DFT results

DFT (PBEsol) run on InRh4Sr2As3 (space group P-4m2, No. 115), neutral Rh-site vacancy (VRh) (site 1 of 3), 30-site supercell finished: density of states within about 0.4 eV of the Fermi level = 0.565 states/eV per atom
DFT (r2SCAN) run on La3Y2Sn3 (space group P63/mcm) finished: lattice constant a = 9.311 Å, lattice constant c = 6.832 Å
HISS run on AlGa8Ni6 (space group R-3, No. 148) finished: density of states within about 0.4 eV of the Fermi level = 0.209 states/eV per atom
PBEsol+DMFT run on NiHfP (space group Pnma, No. 62), (010) facet, 5.5 Å thin film finished: largest lasting moment of a d shell in the paramagnet = 0.053 μB, largest instantaneous moment of a d shell = 1.018 μB, mass enhancement of the quasiparticles = 1.082
DFT (PBEsol) run on MoZrO4 (space group Cmmm, No. 65), neutral Zr-site vacancy (VZr), 24-site supercell finished: density of states within about 0.4 eV of the Fermi level = 0.254 states/eV per atom, spin polarisation near the Fermi level = 44.64 %, net spin moment of the cell = 3.975 μB, largest spin moment on one atom = 0.624 μB
MACE-MPA-0 (machine-learned potential) run on BiMgO3 (space group R-3, No. 148), (11-20) facet, 5.6 Å thin film finished: surface energy = 0.5 J/m2
DFT (r2SCAN) run on Ti5Ta (space group P-62m), Hf substituting for Ta, 1 in 6 finished: density of states within about 0.4 eV of the Fermi level = 1.294 states/eV per atom
DFT (PBEsol) run on Ga5AlN5P (space group P1, No. 1) finished: volume = 12 Å³/atom
optB88-vdW run on Hf3Se2 (space group I4/mmm, No. 139), atomically thin sheet, 3 monolayers finished: work function = 4.3 eV
DFT (r2SCAN) run on Nb3V3Pt2 (space group R32) finished: density of states within about 0.2 eV of the Fermi level = 1.402 states/eV per atom
hybrid DFT (HSE06) run on AlPt6Zr (space group P4/mmm, No. 123), neutral Zr on the Pt site (ZrPt) (next to 4 Al and 8 Pt), 32-site supercell finished: density of states within about 0.4 eV of the Fermi level = 0.235 states/eV per atom
PBEsol+D3 run on LaAuOS (space group Cmme), neutral Au interstitial, 32-atom cell, from the pure elements (remark: doubtful: it includes the strain energy of another functional's geometry) finished: formation energy = 2.6 eV
DFT (r2SCAN) run on Ga6InAs7 (space group R3m, No. 160), neutral As-site vacancy (VAs) (site 6 of 7), relative to the pure elements, supercell of 42 atoms (remark: doubtful) finished: formation energy = 3.5 eV
DFT (r2SCAN) run on Ni5Pd2Co3 (space group Cm, No. 8), neutral Ni-site vacancy (VNi) (next to 4 Co and 8 Ni), 30-site supercell finished: density of states within about 0.4 eV of the Fermi level = 1.015 states/eV per atom, spin polarisation near the Fermi level = -72.33 %, net spin moment of the cell = 29.68 μB, largest spin moment on one atom = 2.141 μB
DFT (PBEsol) run on HgAs2 (space group P-3m1, No. 164) finished: lattice constant a = 3.699 Å, lattice constant c = 5.663 Å, density = 8.672 g/cm³, mean distance to the nearest neighbour = 2.705 Å, shortest distance between two atoms = 2.546 Å
HSE12 run on ZrRb2Cl4Br2 (space group I4/m, No. 87) finished: calculated band gap = 5.0 eV; vs experiment: ZrRb2Cl4Br2 (alloy, Fm-3m): optical gap = 3.78 eV (optical band gap)
PET-OMAD-S+D3(BJ) (machine-learned potential) run on Hg5Se3Te2 (space group Imm2, No. 44) (remark: without LO-TO splitting) finished: highest zone-center phonon frequency = 183 cm-1
BEEF-vdW run on Ni3PtCr (space group C2/m, No. 12) (remark: doubtful: it includes the strain energy of another functional's geometry) finished: formation energy = 0.0 eV/atom
PBEsol+DMFT run on CoIr2Mo (space group I4/mmm, No. 139), neutral Co on the Mo site (CoMo), 32-site supercell finished: largest lasting moment of a d shell in the paramagnet = 0.775 μB, largest instantaneous moment of a d shell = 1.754 μB
RS-DDH run on W2AgYO8 (space group C2/m, No. 12), neutral O-site vacancy (VO) (site 4 of 5), 24-site supercell finished: calculated gap between filled and empty levels = 2.241 eV, net spin moment of the cell = 2 μB, largest spin moment on one atom = 0.627 μB
PET-OMat-S (machine-learned potential) run on LaY4Al5 (space group P4/mmm) finished: lowest optical phonon at the zone centre (negative if imaginary) = 62.52 cm⁻¹
DFT (PBEsol) run on Ni3PtCo3Mn (space group Pmm2, No. 25) finished: lattice constant a = 3.522 Å, lattice constant b = 3.570 Å, lattice constant c = 7.152 Å
r2SCAN+rVV10 run on Ru (ruthenium), substitutional Be (BeRu), sublattice concentration 1/36 finished: substitution energy = 0.6 eV
BEEF-vdW run on Sn2Ir3Ti2 (space group R3m, No. 160), (11-20) facet, 11.0 Å thin film (remark: doubtful: it includes the strain energy of another functional's geometry) finished: surface energy = 1.3 J/m2